Computed values

At the rev-vdW-DF2 level, HN(CH₃)₂* → N(CH₃)₂* + H* on Rh(111) (remark: not checked against measurements) shows a reaction energy relative to isolated adsorbed species, without coadsorbate interactions of 0.12 eV.
According to r²SCAN on r²SCAN+rVV10 geometries, an unsupported w-ZnO(112̄0) film (P6_3mc, 10 cation layers) (double-sided HF adsorption, 1 per side per 29 Å² cell) (remark: not checked against measurements) has an E_surf (mean of both faces, relative to the crystal and free HF at 0 K) of 0.41 J/m², an E − E(bulk P63mc wurtzite + free HF) at 0 K of 74.1 meV per cation and an adsorption energy per HF relative to the bare film (negative if favorable) of -1.375 eV.
According to PBEsol on HSE06 geometries, F on C's site in 4H-SiC (P63mc) (4H polytype, charge 0, spin 1/2, on the quasi-cubic site of C, about Cs symmetry, nucleus: Si with 4 C at 1.88 to 1.89 Å, 4.93 Å from the atom with the most spin, mean of 2 alike) has a Voronoi atomic spin population ρ of 0.008 electrons.
In the lab, CoO (Fm-3m) shows a formation enthalpy of -237.9 kJ/mol, or -1.233 eV/atom. According to RPBE//rev-vdW-DF2, cobalt oxide (CoO) (R3m) (remark: not checked against measurements; has imaginary modes; open d shells are described poorly without a U) has a formation energy from the elements of -0.62 eV atom⁻¹.
According to r²SCAN + spin-orbit coupling + Boltzmann transport with a constant mean free path, niobium telluride (NbTe₄) (P4/mcc) (r²SCAN geometry) (remark: the same calculation in r2SCAN missed its lab check; without dispersion, so weakly bound layers or chains may lie too far apart; so anisotropic that a polycrystal's value can lie far from the mean) has an apparent charge-carrier density from the modulus of the mean Hall constant at 295 K of 0.360 ×10²² cm⁻³ and a Hall-effect mobility at 295 K per nm of carrier mean free path of 3.97 cm2/V·s.
According to DFT (r2SCAN), an O atom (bonded to 1 In, 1 Ga and 1 Zn at 1.79 to 2.14 Å) in low-density a-InGaZnO₄ (ρ = 5.53 g/cm³) (quenched, defect-free, sample ID 8) (remark: such values missed their lab check; a learned potential made the glass) has a C_Q(¹⁷O) of 5.40 MHz and an electric-field-gradient (EFG) asymmetry η of 0.49.
At the ωB97X-D3(BJ) level, the gas-phase protolysis Ir(EtCp)(cod) + CH3OH → Ir(CH3O)(cod) + EtCpH (EtCpH: 1-ethylcyclopentadiene, cod: 1,5-cyclooctadiene) shows an Ir-O distance (new bond, first product) of 1.93 Å, a BO_Mayer(Ir–O) of the new bond in product 1 of 0.77, a Hirshfeld charge of Ir in the first product of 0.30 e, a length of the newly formed H–C bond in the second product of 1.11 Å and a Mayer bond index for the H-C bond formed in the second product of 0.92.
According to rev-vdW-DF2, C5H5 adsorbed on the Co/Si-terminated CoSi₂(110) surface (1.62 nm² surface supercell) has a Φ at 2.5 adsorbates per nm² of 3.60 eV, an average Bader charge per adsorbate at a coverage of 2.5 nm⁻² of -1.56 e, a Φ at 3.7 adsorbates per nm² of 3.85 eV, an average Bader charge per adsorbate at a coverage of 3.7 nm⁻² of -1.24 e, a Φ at 4.9 adsorbates per nm² of 4.55 eV and an average Bader charge per adsorbate at a coverage of 4.9 nm⁻² of -1.25 e.
At the ωB97M-V//ωB97X-D3(BJ) level, gaseous ZrCl (name: zirconium monochloride) (remark: not checked against measurements) shows a negative-ion vertical detachment energy of 1.16 eV.
At the DFT (r2SCAN) level, an O atom (bonded to 1 In, 1 Ga and 1 Zn at 1.85 to 2.03 Å) in a-In–Ga–Zn–O with cation ratio In:Ga:Zn = 2:1:1 (quenched, defect-free, sample ID 1) (remark: such values missed their lab check; a learned potential made the glass) shows a C_Q(¹⁷O) of 5.41 MHz and an electric-field-gradient (EFG) asymmetry η of 0.09.
At the DFT (r2SCAN) level, As on P's site at the Ga core of the Lomer edge dislocation in gallium phosphide (GaP) (F4̄3m) (Burgers vector 1/2⟨110⟩, line along ⟨110⟩, glide plane (001), core structure: 5/7 ring, one defect per 15.4 Å of line) (remark: the crystal between the cell's cores is strongly sheared) shows a distance between As and its closest neighboring atom at the core, charge 0 of 2.49 Å, a Löwdin charge on As at the dislocation core in charge state 0 of -0.07 e, a separation between the most favourable binding site and the centre of the dislocation core in charge state 0 of 2.4 Å and a ΔV/V (Voronoi) of its most favorable site in the clean core (q = 0) of 24.3 %.
At the PBEsol on r²SCAN+rVV10 geometries level, a polar o-phase (Pca21) ZrO₂ (001) film with 12 layers of metal ions and vacuum on both sides (polarized along c, with OH⁻ and H⁺ bound to the positive and negative surfaces respectively, each at a coverage of 1 per 27 Å²) (remark: not checked against measurements; rough, as the bare film leaves this phase) shows a reaction energy relative to the bare film per pair of charges added to the surfaces, with uptake of H₂O (negative if favorable) of -1.081 eV.